r2SCAN predicts that the (010) surface of Ba2IrPdIn4 (Amm2) (9.0 Å film) has a work function of 3.27 eV. TM gives the point defect Baᵢ (q = 0) in Ba₂CaTaO₆ (C2/m) (30-atom supercell, referenced to the pure elements) (remark: doubtful: it includes the strain energy of another functional's geometry) a defect formation energy of 1.08 eV. PBEsol predicts that the (010) surface plane of Si₂GeN₄ (P2₁/m) (4.4 Å thick film) has an ionization potential of 5.95 eV. SevenNet-0 (machine-learned potential) predicts that the (101) surface of Hf4VGa3 (I4/mcm) (11.6 Å film) has a surface energy of 1.66 J/m². OFR2 predicts that ReO3 (P6/mmm) (remark: doubtful: it includes the strain energy of another functional's geometry) has an energy of formation of -1.29 eV per atom. In experiments on ReO3 (Pm-3m), the formation enthalpy is -605 kJ/mol. PBEsol+DMFT predicts that CrMnRh₆ (P4/mmm) has a largest lasting moment of a d shell in the paramagnet of 3.597 μB and a largest instantaneous moment of a d shell of 3.772 μB. PBEsol gives a neutral N vacancy (next to 1 Al) in In4Al2N5As (Cm) (36-atom cell) a density of states within about 0.4 eV of the Fermi level of 0.144 states/eV per atom. MS1 predicts that the (0001) surface plane of hexagonal tripotassium bismuthide (P6₃/mmc) (5.4 Å thick film) has an ionization potential of 2.28 eV. SOGGA predicts that LaMoN₂ (P4/mmm) has a volume of 13.8 Å³ per atom. HSE06 predicts that the (110) surface of Pd5CuIn4 (P4/mmm) (4.5 Å film) (remark: doubtful: it includes the strain energy of another functional's geometry) has a surface energy of 0.95 J/m². rVV10 predicts that the (010) surface plane of Sc₃NiZn₂ (Cmmm) (20.6 Å thick film) (remark: doubtful: it includes the strain energy of another functional's geometry) has a surface energy of 1.48 J/m². PBEsol predicts that the point defect V_Pd (q = 0) (site 2 of 5) in MnPd₁₄Cu (P4/mmm) (32-atom supercell, referenced to the pure elements) has a defect formation energy of 1.35 eV. SOGGA gives the (11-20) surface of CsScS2 (P63/mmc) (9.6 Å film) an ionization potential of 3.75 eV. PBEsol gives Ti₄AlSb (C2/m) (remark: without LO-TO splitting) a top optical phonon of 306 cm⁻¹. r2SCAN gives YRhPtSi₂ (Cmme) a density of states within about 0.4 eV of the Fermi level of 0.323 states/eV per atom. HSE06 gives the point defect V_O (q = 0) in SrCu₃O₄ (P4/mmm) (32-atom supercell, referenced to the pure elements) (remark: doubtful: it includes the strain energy of another functional's geometry) a defect formation energy of 3.55 eV. HSE06 gives the (112̄0) surface plane of NaCd₄As₃ (R3̄m) (4.4 Å thick film) (remark: doubtful: it includes the strain energy of another functional's geometry) a surface energy of 0.45 J/m². PBEsol gives the (110) surface plane of Ti₃FeIr₂ (P4/mmm) (6.2 Å thick film) a net moment of 0.10 μB per atom. HSE06 predicts that the (10-10) surface of ScHf2Rh4Zn (R-3m) (6.4 Å film) has a work function of 3.64 eV. HISS gives VCr₅ (Cmmm) a density of states within about 0.4 eV of the Fermi level of 0.397 states/eV per atom. PET-MAD-S 1.6 (machine-learned potential) predicts that In₄GaP₂As₃ (C2) (remark: without LO-TO splitting) has a top optical phonon of 332 cm⁻¹. r²SCAN+rVV10 predicts that the (101̄1) surface plane of CoAs₂O₆ (P3̄1m) (12.1 Å thick film) (remark: not the ground state) has an electron affinity of 5.19 eV. HSE06 gives the (110) surface plane of HfTi₄C₂N₃ (I4mm) (6.5 Å thick film) a work function of 2.91 eV. DSH predicts that K substituting for Rb in RbCu2VS4 (Ama2) (1 in 4) has a calculated widest gap near the Fermi level of 3.307 eV and a calculated gap between filled and empty levels of 3.307 eV. When undoped RbCu2VS4 (Ama2) is measured, the band gap is 1.45 eV (optical measurement).